Computed values

Within DFT-PBEsol, ReCrO₆ (P4mm, No. 99) is found to have a formation energy per atom of -1.58 eV per atom.
In the lab, Pd (Fm-3m) shows a volume of 14.75 Å³/atom (diffraction). Within DFT-r2SCAN, fcc palladium is found to have an average volume per atom of 15.0 Å³/atom.
Al₅V₂ (P4/mbm, No. 127) (+1% uniaxial deformation along [100]) was studied in DFT (LDA), where its electronic DOS in a window of about ±0.4 eV centered on the Fermi energy equals 0.613 states/eV per atom.
In the lab, unstrained BaTiO3 (Pm-3m) shows a volume of 13.61 Å³/atom (diffraction). cubic BaTiO3 (Pm-3m) (+3% biaxial strain in the (001) plane) was studied in PET-OMAD-S (machine-learned potential), where its average volume per atom equals 13.1 Å³/atom.